Simulation summary

Formula, Symmetry, Method, Average volume per atom [Å3/atom], observed
S1 Te1 Ti1, P3m1, PBE+D3(BJ), 22, -
Ba6GaBiO2, P4/mmm, PBE, 33, -
Heusler TiCo2Sn, Fm-3m, PET-OMat-S (machine-learned potential), 14, volume 13.96 Å³/atom (diffraction)
AlGa3Sb2Bi2, C2, PET-OMat-S+D3(BJ) (machine-learned potential), 31, -
In6AlGaP8, P1, PBE, 25, -
Ti3Cr2N5, C2/m, PET-OMat-S (machine-learned potential), 9, -
WMoN2, P3m1, r2SCAN+rVV10, 12, -
Sc2GaN3, Immm, PBE, 11, -
Cd1 Hg1 Te3 Zn1, Cm, PBE, 34, -
delafossite copper indium oxide, -, PET-OMAD-S (machine-learned potential), 14, volume 13.60 Å³/atom (diffraction)
chromium, Im-3m, ADP (force field), 12, volume 11.99 Å³/atom (diffraction)
Mg1 O4 Zn3, R3m, SevenNet-0 (machine-learned potential), 12, -
Fe4MnPdPt2Ni8, Fmm2, PET-OMat-S (machine-learned potential), 12, -
AlIn2GaN2As2, P2, PBE, 19, -
Cu2 Mg1 Se4 Si1, Pmn21, MACE-MPA-0 (machine-learned potential), 23, "volume 21.98 Å³/atom (293 K, diffraction)"
C5 Ge1 Si4, Cm, PET-MAD-S 1.6 (machine-learned potential), 11, -
Ag10P2S8I3Cl, Cm, PBEsol, 22, -
Ni1 Pt5 Si3, Amm2, PBEsol, 14, -
Pt1 Se1 Te1, P3m1, PBE, 24, -
As1 I1 Zn2, P3m1, PET-MAD-S 1.6 (machine-learned potential), 28, -
Ca3 Mg1 Se4, Pm-3m, PBEsol, 24, -
monoclinic zirconia, P21/c, rigid-ion Morse (force field), 12, volume 11.88 Å³/atom (diffraction)
As1 Ga8 P6 Sb1, Cm, GFN1-xTB (tight binding), 23, -
Co1 Fe1 Mn1, Fmm2, PBEsol, 11, -